Simulation summary

ZnGeN<sub>2</sub> (space group P2<sub>1</sub>/c) by DFT-PBEsol -> atomic volume 11.9 Å3/atom; vs experiment: ZnGeN2 (Pna21): volume = 11.40 Å³/atom (diffraction)